Calculations on KGd₃O₂NI₃ [Fmmm, orthorhombic] with HSEsol yield a volume of 26.3 Å³ per atom.
Calculations on YIF2 [P-3m1] with r2SCAN+rVV10 yield a volume of 20.9 Å³ per atom.
Calculations on Ni₃Rh₂AgGa₄Bi [P4/nmm, tetragonal] with r²SCAN yield a volume of 14.5 Å³ per atom.
With r²SCAN, we obtain for MgZn₂In₃Al₄SnSbN₁₂ [P1, triclinic] a volume of 12.7 Å³ per atom.
With r²SCAN, we obtain for Nb₂Mn₂FeSi [Cmcm, orthorhombic] a volume of 13.6 Å³ per atom.
With r2SCAN+rVV10, we obtain for CaCdTe₂ [Pna2₁, orthorhombic] a volume of 30.2 Å³ per atom.
With r²SCAN, we obtain for Ti₉Ta₃Pd₂Au₁₄C₈ [P-3m1, trigonal] a volume of 14.5 Å³ per atom.
Calculations on In2Si2O7 [Fd-3m] with r²SCAN yield a volume of 9.5 Å³ per atom. Experimentally, In2Si2O7 (C2/m) has a volume of 11.89 Å³/atom (300 K, diffraction).
Calculations on Ca7Y5Os4O24 [P1] with r2SCANh yield a volume of 12.7 Å³ per atom.
With HSE06, we obtain for cubic Be₃N₂ a volume of 6.6 Å³ per atom. Measurements on it find a volume of 6.75 Å³/atom (diffraction).
Calculations on LaTiSbO₆ [P312, trigonal] with r²SCAN yield a volume of 13.6 Å³ per atom.
Calculations on Ba₂Gd₂Co₆Si₆I [I4/mmm, tetragonal] with r²SCAN yield a volume of 18.5 Å³ per atom.
With r²SCAN, we obtain for InSbO₄ [P4/m, tetragonal] a volume of 15.4 Å³ per atom.
With r²SCAN, we obtain for Sc₄NiAu₃Pb₄ [I-42m, tetragonal] a volume of 22.8 Å³ per atom.
With r²SCAN, we obtain for Sr3Zr2O7 [I4/mmm] a volume of 15.0 Å³ per atom.
With LDA, we obtain for GaTh2N2 [P4/nmm] a volume of 16.5 Å³ per atom.